## pyrochlore Os2KO6
r²SCAN+D4 results
enthalpy of formation: -1.3 eV per atom

## Sn3CdCs2Se8 [P212121]
HSE06 hybrid DFT results
enthalpy of formation: -0.8 eV per atom

## cadmium ferrite (Fe2CdO4)
PBE+D3 results
enthalpy of formation: -1.2 eV per atom
observed: formation enthalpy -1.584 eV/atom

## Ba6Ge25 [P4132]
r²SCANh results
enthalpy of formation: -0.3 eV per atom

## orthorhombic VInO4
vdW-DF2 results
enthalpy of formation: -2.3 eV per atom

## FeCuSe2 [P-42m]
DFT (PBEsol) results
enthalpy of formation: -0.2 eV per atom

## NaCl-type InTe
DFT (PBE) results
enthalpy of formation: -0.3 eV per atom
observed: InTe (I4/mcm): formation enthalpy -71.2 kJ/mol (298.15 K, direct synthesis in a calorimetric bomb)

## TaCl5 [C2/m]
HSEsol results
enthalpy of formation: -1.5 eV per atom
observed: formation enthalpy -859 kJ/mol (monoclinic, 298 K)

## LuNi2B2C [I4/mmm]
r²SCAN+D3 results
enthalpy of formation: -0.6 eV per atom

## AlB2-type TiB2 [P6/mmm]
r2SCAN meta-GGA results
enthalpy of formation: -1.1 eV per atom
observed: formation enthalpy -323.84 kJ/mol, or -1.1188 eV/atom (AlB2 type, 298 K)

## rock-salt DyAs
DFT (PBE) results
enthalpy of formation: -1.5 eV per atom
observed: formation enthalpy -78.1 kcal/mol, or -1.69 eV/atom (NaCl structure)

## monoclinic CuF2 [P21/c]
SCAN results
enthalpy of formation: -1.9 eV per atom
observed: formation enthalpy -542.7 kJ/mol (298 K)

## InBr3 [C2/m]
MS2 results
enthalpy of formation: -0.8 eV per atom
observed: formation enthalpy -428.8 kJ/mol (at 298 K)

## CsCl-type OsTi
r²SCAN+D4 results
enthalpy of formation: -0.8 eV per atom

## rock-salt EuO
HSEsol results
enthalpy of formation: -2.9 eV per atom
observed: formation enthalpy -592 kJ/mol, or -3.068 eV/atom (298 K)

## Sn7Ru3 [Im-3m]
B3LYP results
enthalpy of formation: -0.1 eV per atom

## L12 Pd3Lu
r²SCAN+D4 results
enthalpy of formation: -0.9 eV per atom

## AlB2-type MgB2
SCAN results
enthalpy of formation: -0.2 eV per atom
observed: formation enthalpy -51.5 kJ/mol (calorimetry)

## fluorite-type HgF2
r2SCAN meta-GGA results
enthalpy of formation: -1.6 eV per atom
observed: formation enthalpy -422.6 kJ/mol (fluorite (C1), 298.15 K)

## Zr5Ge3 [P63/mcm]
PBE0 results
enthalpy of formation: -0.9 eV per atom

## BiTeI [P3m1]
LAK results
enthalpy of formation: -0.4 eV per atom
observed: formation enthalpy -0.2853 eV/atom (298 K, EMF data of Aliev and Babanly 2008)

## Mo2BC [Cmcm]
HSE06+D3 results
enthalpy of formation: -0.3 eV per atom

## CeNaP2Se6 [P21/c]
DFT (PBEsol) results
enthalpy of formation: -0.7 eV per atom

## HT-CoLiO2
PBE0 results
enthalpy of formation: -1.7 eV per atom
observed: formation enthalpy -679.6 kJ/mol (powder, 300 K)